With SCAN, we obtain for rhombohedral IrRh3P4S4 [#146] (remark: doubtful: it includes the strain energy of another functional's geometry) an IrPS–RhPS mixing energy (P213 endmembers as reference) of -0.749 meV/atom.
Calculations on orthorhombic ordered In0.8Ga0.2As0.2Sb0.8 [#44] (ε_biax = -1.2% in the (001) plane) with DFT-r2SCAN yield a mean atomic volume of 32 A^3/atom.
With DFT-PBEsol, we obtain for rhombohedral ordered W0.5Mo0.5O3 [#160] (remark: without LO-TO splitting) a top zone-centre optical mode of 1041 cm^-1.
With BEEF-vdW, we obtain for monoclinic Ge4S7O [#8] (remark: doubtful: the cell and its end members may not have kept one structure) a GeS2–GeO2 mixing energy (P63mc endmembers as reference) of 62.27 meV/atom.
Calculations on Na2InRhCl6 [R3] with PET-OMat-S+D3(BJ) (machine-learned potential) yield a softest optical mode frequency at q = 0 (negative if unstable) of 67.27 cm^-1.
With BEEF-vdW, we obtain for tetragonal ZnAl2SnN4 [#121] an average electron effective mass of 0.20 m0.
With DFT-HSE06, we obtain for tetragonal nickel monosilicide [#129] a softest optical mode frequency at q = 0 (negative if unstable) of 195.3 cm^-1.
Calculations on cubic HfWGa4 [#216] with DFT-HSE06 yield a mean atomic volume of 16 A^3/atom.
Calculations on monoclinic Ba3MoO6 [#12] with DFT-r2SCAN yield an average electron effective mass of 0.88 m0.
With DFT-HSE06, we obtain for hexagonal EuAuGe [#187] a softest optical mode frequency at q = 0 (negative if unstable) of 95.37 cm^-1.
Calculations on triclinic RbMgAsBrCl5 [#1] with PET-OMat-S (machine-learned potential) yield a S-wave velocity of the polycrystalline material of 1.600 km s⁻¹ and a θD from elastic constants of 168.2 K.
Calculations on Hg3S2Te [P3m1] with Stillinger-Weber (force field) yield a softest optical mode frequency at q = 0 (negative if unstable) of 37.24 cm^-1.
Calculations on monoclinic ordered CsLiCdTe1.5Se0.5 [#5] with PET-OMat-S (machine-learned potential) yield a Voigt–Reuss–Hill shear modulus of 9.22 GPa, an E_Hill of 23.58 GPa, a Γ-point frequency of the computational cell's topmost phonon branch of 283.5 cm^-1, a CsLiCdTe2–CsLiCdSe2 mixing energy (I-4m2 endmembers as reference) of 4.989 meV/atom, a ν (Hill average) of 0.278 and an aggregate compressional wave velocity VP of 2.522 km s⁻¹.
Calculations on SrSnC [P4/nmm] with HSE12s yield a mean atomic volume of 23 A^3/atom.
With DFT-PBEsol, we obtain for hexagonal KCuSe [#194] a mean atomic volume of 24 A^3/atom. Experiment gives it a volume of 24.06 Å³/atom (diffraction).
With DFT-r2SCAN, we obtain for orthorhombic BaSr2S3 [#71] an E_f of -2.3 eV/atom.
With PET-MAD-S 1.6 (machine-learned potential), we obtain for Mg3CdTe4 [P-43m] a CdTe–MgTe mixing energy (F-43m endmembers as reference) of -3.648 meV/atom.
With DFT-PBEsol, we obtain for monoclinic ordered PbS0.75Se0.25 [#12] (remark: doubtful) an average electron effective mass of 0.13 m0.
Calculations on CdAl4As4S [R3m] with DFT-PBEsol yield a softest optical mode frequency at q = 0 (negative if unstable) of 39.76 cm^-1, an orientationally averaged electronic relative permittivity εr,∞ of 8.888, a direction-averaged lattice contribution to the thermal conductivity at 300 K of 16.33 W/m-K, an in-plane (⊥ c) lattice thermal conductivity at 300 K of 20.87 W/m-K, a mean phonon thermal conductivity κph at 300 K, excluding phonon-isotope scattering of 16.54 W/m-K and a mean long-wavelength refractive index of 2.981.
Calculations on rhombohedral Ca2AgO6I [#146] (uniaxial [1-100] strain of +1.5%) with MACE-MPA-0+D3(BJ) (machine-learned potential) yield a mean atomic volume of 14 A^3/atom.
With PET-OMat-S (machine-learned potential), we obtain for Ag3Al [Imm2] an E_f of -0.1 eV/atom.
With GAM, we obtain for trigonal MgPd3Ag2 [#164] a mean atomic volume of 17 A^3/atom.
With PBEsol+SOC, we obtain for tetragonal SrScAg2 [#123] a computed band gap of 0.0 eV.
Calculations on monoclinic Y5Pb2O12 [#12] with DFT-HSE06 yield an E_f of -2.6 eV/atom.
With TM, we obtain for W2C [P-31m] a computed band gap of 0.0 eV. Experiment gives W2C (hexagonal) a band gap of 0 eV (a metal, no gap).
Calculations on cubic Ag7Sn [#225] (ε_biax = +1.5% in the (111) plane) with DFT-PBEsol yield a softest optical mode frequency at q = 0 (negative if unstable) of 60.10 cm^-1.
With DFT-HSE06, we obtain for orthorhombic ordered CaGa0.5Al0.5 [#63] (remark: without LO-TO splitting) a top zone-centre optical mode of 310 cm^-1.
With DFT-PBEsol, we obtain for tetragonal La2Rh4NiPdB2 [#139] a softest optical mode frequency at q = 0 (negative if unstable) of 48.99 cm^-1.
Calculations on tetragonal SrInN [#129] with DFT-PBEsol yield a computed band gap of 0.0 eV.
Calculations on tetragonal HfThBr8 [#119] with DFT-PBEsol yield an elastic stiffness constant C13 of 18.47 GPa, an elastic stiffness constant C33 of 42.17 GPa, an elastic stiffness constant C44 of 14.45 GPa, a ν (Hill average) of 0.272, an aggregate compressional wave velocity VP of 3.268 km s⁻¹ and a S-wave velocity of the polycrystalline material of 1.828 km s⁻¹.
With AM05, we obtain for C40 VSi2 [P6222] an E_f of -0.7 eV/atom. Measurements on it find a formation enthalpy of -125.6 kJ/mol (hexagonal).
Calculations on orthorhombic Li2H4O2BrI [#25] (uniaxial [001] strain of +0.5%) with evGW@r2SCAN yield a computed direct band gap of 7.182 eV.